DFT results

Task: estimate the DFT-PBEsol result for Ba3Y2O6 [I4/mmm].
Answer: calculated band-gap energy 2.62 eV

Q: What does HSEsol give for InMnF3 [R3m]?
A: The calculated band-gap energy is 3.62 eV.

Task: estimate the HSE06@PBE result for NbNO [I41md] (+1.5% equibiaxial strain in (001)).
Answer: calculated band-gap energy 2.35 eV
In the lab, NbNO (P21/c) shows a band gap of 2.1 eV (film).

Q: What does DFT-PBEsol give for calcite LuBO3 [R-3c] ((0001)-plane biaxial strain: +2%, cell clamped out of plane)?
A: The calculated band-gap energy is 4.83 eV.

Task: estimate the LAK result for GaAl2Sb3 [Cc].
Answer: calculated band-gap energy 1.44 eV

Q: What does HSE06@PBE give for CsInCl2 [Cmcm] (sheared by +1.5% between the [100] and [001] axes)?
A: The calculated band-gap energy is 2.66 eV.

Task: estimate the PBE0@PBE result for demicheleite-(Cl) (BiSCl) [Pnma] (+1% biaxial strain in the (001) plane, other dimensions held).
Answer: calculated band-gap energy 3.17 eV
In the lab, unstrained BiSCl (SbSI type, Pnma) shows a band gap of 1.89 eV.

Q: What does DFT (LDA) give for WHf3O8 [P2/m] (on the lattice of WRu3O8)?
A: The calculated band-gap energy is 0.00 eV.

Q: What does LAK give for LuAlO3 [R3c] (+1.6% biaxial strain in the (0001) plane)?
A: The calculated band-gap energy is 5.72 eV.

Task: estimate the DFT-PBEsol result for Hg2Mg3S4Se [R3m] (-1% biaxial strain in the (0001) plane).
Answer: calculated band-gap energy 0.19 eV

Q: What does DFT (LDA) give for InGeSbTe4 [I-4m2] (on the lattice of GaGeSbTe4)?
A: The calculated band-gap energy is 0.00 eV.

Q: What does revTPSS give for Rb2PdTe2 [Immm]?
A: The calculated band-gap energy is 0.63 eV.

Q: What does vdW-DF-C09 give for CaAgGe [P-62m] ((0001)-plane biaxial strain: +1.5%, cell clamped out of plane)?
A: The calculated band-gap energy is 0.00 eV.

Q: What does DFT-PBE give for TiO2 [P6422]?
A: The calculated band-gap energy is 3.47 eV.
When TiO2 (phase not stated) is measured, the band gap is 3.0 eV (bulk).

Task: estimate the PBEsol+SOC result for SnSi7 [P-43m] ([110] axis strained uniaxially by +0.5%) (remark: doubtful: the gap is so narrow that the bands may be crossed or inverted).
Answer: calculated band-gap energy 0.04 eV

Q: What does DFT-PBEsol give for YInGa2Al2P6 [Cm] (-2.4% biaxial strain in the (010) plane)?
A: The calculated band-gap energy is 1.16 eV.